Q: What does DFT-PBEsol give for Cu3N in No. 221 (under uniaxial strain of +1.5% in the [111] direction)?
A: The atomic volume is 13.6 Å^3/atom.
In experiments on unstrained Cu3N (Pm-3m), the volume is 13.87 Å³/atom (diffraction).

Task: estimate the DFT-r2SCAN result for GeV5 in No. 65 (using the Nb5Ge cell parameters).
Answer: calculated bandgap 0.00 eV

Q: What does SevenNet-l3i5 (machine-learned potential) give for Ir3Mn in No. 10?
A: The ω_max(Γ) of the simulation cell is 256.7 1/cm.

Task: estimate the CAM-B3LYP result for CsKSSb2Se3 in No. 1 ((001) biaxial strain, ε = -0.75%).
Answer: calculated bandgap 4.81 eV

Task: estimate the DFT-HSE06 result for HgBe2S2Te in P3m1.
Answer: average DOS within approximately ±0.4 eV of the Fermi level 0.199 states/eV per atom

Q: What does PET-OMat-S (machine-learned potential) give for Ge4SSe2Te in No. 65?
A: The bulk modulus B is 54 GPa.

Task: estimate the DFT-PBEsol result for AlIn2N3 in No. 186.
Answer: minimum optical phonon frequency ω_min at the Γ point (imaginary modes negative) 52.12 1/cm, lattice thermal conductivity at 300 K, averaged over x, y and z 54.97 W m-1 K-1, κph(300 K) perpendicular to the c axis 63.13 W m-1 K-1, phonon thermal conductivity along the c-axis at 300 K 38.64 W m-1 K-1 and direction-averaged lattice contribution to the thermal conductivity at 300 K with every element isotopically pure 55.38 W m-1 K-1

Task: estimate the DFT-HSE06 result for BaNb2O6Sr in No. 225.
Answer: average DOS within approximately ±0.2 eV of the Fermi level 0.207 states/eV per atom

Task: estimate the DFT (LDA) result for ordered Na0.25Li0.75H in No. 221.
Answer: aggregate shear-wave velocity VS 5.802 km s⁻¹ and elastic-constant Debye temperature TD 905.6 K

Task: estimate the revTPSS result for Mo in No. 229.
Answer: average DOS within approximately ±0.2 eV of the Fermi level 0.602 states/eV per atom, mean magnitude of the group velocity on the Fermi surface 8.041 10⁵ m/s, intraband plasma frequency ωp (isotropic average) 8.658 eV and ρ0λ averaged over transport directions 6.053 10⁻¹⁶ Ω m²
In experiments on Mo (Im-3m), the plasma energy is 7.2 eV (295 K, Drude fit). In experiments on Mo (Im-3m), the product of resistivity and mean free path is 7.7 10⁻¹⁶ Ω m² (film, 295 K, by Fuchs' model, Fuchs-Sondheimer fit of resistivity against thickness).

Task: estimate the DFT-HSE06 result for C6HfSi3Ta2 in No. 156.
Answer: atomic volume 12.5 Å^3/atom

Task: estimate the DFT-HSE06 result for Be2P3SbSi2 in No. 5 (remark: doubtful: it includes the strain energy of another functional's geometry).
Answer: formation energy from the elements -0.28 eV per atom

Q: What does DFT-PBEsol give for Ta2CB in P-3m1 (remark: without LO-TO splitting)?
A: The top zone-centre optical mode is 644 1/cm.

Task: estimate the WC result for AlPSi in No. 156 (under uniaxial strain of -4.5% in the [0001] direction).
Answer: E(ε) − E(0) 20.73 meV/atom and uniaxial tensile stress (negative in compression) -7.013 GPa

Q: What does PBEsol+DMFT give for CoCu4Ni in No. 10?
A: The calculated bandgap is 0.00 eV.

Task: estimate the EAM (force field) result for Co2FePd in No. 99 (remark: without LO-TO splitting).
Answer: top zone-centre optical mode 290 1/cm

Q: What does PET-MAD-S 1.6 (machine-learned potential) give for GaAlB2N4 in R3m (-1% biaxial strain in the (0001) plane)?
A: The E(ε) − E(0) is 3.119 meV/atom and the mean in-plane stress (negative in compression) is -6.084 GPa.

Task: estimate the DFT (LDA) result for PbTe4Zn3 in No. 160.
Answer: hole eff. mass (directional harmonic avg.) 0.377 m₀

Task: estimate the DFT-HSE06 result for Ti in No. 191 (under uniaxial strain of +2.4% in the [1-100] direction) (remark: without LO-TO splitting).
Answer: top zone-centre optical mode 249 1/cm

Task: estimate the PET-MAD-S 1.6 (machine-learned potential) result for BeS3TeZn3 in No. 160 (remark: without LO-TO splitting).
Answer: top zone-centre optical mode 494 1/cm

Q: What does vdW-DF-C09 give for InNaS2 in No. 164?
A: The atomic volume is 21.3 Å^3/atom.
Experimentally, InNaS2 (R-3m) has a volume of 20.76 Å³/atom (diffraction).

Task: estimate the DFT-PBEsol result for ordered Sc0.8Ga0.2N in No. 166 (remark: doubtful: the gap is so narrow that the bands may be inverted).
Answer: effective mass of electrons 0.29 m₀

Task: estimate the DFT-PBEsol result for GePPd2Sr in No. 107.
Answer: average DOS within approximately ±0.2 eV of the Fermi level 0.453 states/eV per atom, shear modulus (VRH average) 45.52 GPa, E_Hill 118.9 GPa, second-order elastic constant C11 173.4 GPa, second-order elastic constant C12 47.64 GPa and second-order elastic constant C13 79.78 GPa

Q: What does DFT (LDA) give for Al5P3As2 in Imm2?
A: The hole eff. mass (directional harmonic avg.) is 0.333 m₀.